Calculated properties

At the optB88-vdW level, Al2B3As3Sb2 [Imm2] (at 16 GPa) (remark: doubtful: the result may owe much to the strain of another method's geometry) shows a density of states within about 0.2 eV of the Fermi energy of 0.194 states/eV per atom. According to PBEsol, NaPVO4 [I-4] has a density of states within about 0.2 eV of the Fermi energy of 0.708 states/eV per atom, a spin polarisation of the electronic states near the Fermi level of 100 % and a maximum local spin moment of 2.205 μ_B. At the r2SCAN level, 10H-SiC [P3m1] (-1% uniaxial strain along [0001]) shows a cell volume per atom of 10.2 Å^3/atom. In experiments on unstrained SiC (P3m1), the volume is 10.34 Å³/atom (diffraction). At the GAM level, CdHg3STe3 [Amm2] (-0.8% biaxial strain in the (001) plane) shows a lowest zone-center optical phonon frequency (negative if imaginary) of 14.60 cm-1. At the PET-OMat-S (machine-learned potential) level, Mg2YPd2 intermetallic [I4/mmm] shows a lowest zone-center optical phonon frequency (negative if imaginary) of 91.09 cm-1. At the PET-OMAD-S (machine-learned potential) level, the scandium zirconium nitride ScZrN [P-6m2] (remark: without LO-TO splitting) shows an ω_max(Γ) of 583 cm-1. According to r2SCAN, KNaS [P4/nmm] (remark: without LO-TO splitting) has an ω_max(Γ) of 211 cm-1. According to BEEF-vdW, CaCu intermetallic [Cmcm] (on the lattice of SrCu) has a lowest zone-center optical phonon frequency (negative if imaginary) of 93.89 cm-1. At the r2SCAN level, CdZn2S3 [I-4m2] (+1.5% biaxial strain in the (001) plane) shows a strain along the (001) plane normal of -1.920 %. According to HSE06, orthorhombic perovskite KNbO3 has a calculated band-gap energy of 3.43 eV. According to HSE06+D3(BJ), Bi4Se4IBr3 [Cm] has a calculated band-gap energy of 1.74 eV. At the PBEsol level, the lanthanum indium gold oxide LaIn2AuO6 [P-1] shows a formation enthalpy of -1.68 eV atom⁻¹.